Calculated properties

- rutile-type SiO2: PBE volume per atom 8.1 Å³/atom; vs experimental value: volume = 7.76 Å³/atom (diffraction)